Calculated properties

DFT-r2SCAN run on Ru2TiSi in Fm-3m, (1 1 0) facet (remark: on (110), next to Ru and Ti) finished: r2SCAN dissociative adsorption energy of H2O (adjacent fragments) = -1.63 eV
r²SCAN+rVV10 run on Ba2SiTe4 in P21/m finished: magnetic moment = 0.00 μ_B/atom
DFT-r2SCAN run on Tc5Co2 in R-3m finished: magnetic moment = 0.77 μ_B/atom
r²SCAN+rVV10 run on LiIrGe4 in I4/mcm finished: crystallographic density Dx = 8.68 g/cm3, ΔE vs. competing phases = 7 meV per atom, cohesion energy = 4.50 eV atom⁻¹, DOS at the Fermi level = 0.14 per eV per atom
DFT-r2SCAN run on Nd5Ir3 in P4/ncc finished: formation energy per atom = -0.69 eV atom⁻¹ [expt.: formation enthalpy = -478 kJ/mol (give or take 0.028, by direct synthesis calorimetry)]
DFT-r2SCAN run on Au5Sn2 in C2/m finished: calculated band gap Eg = 0.00 eV
r²SCAN+rVV10 run on Ga2V4O9 in P-3c1 finished: shear elastic modulus = 96 GPa, Young's modulus = 253 GPa
DFT-PBEsol run on Ti3GaC in Pm-3m finished: calculated band gap Eg = 0.00 eV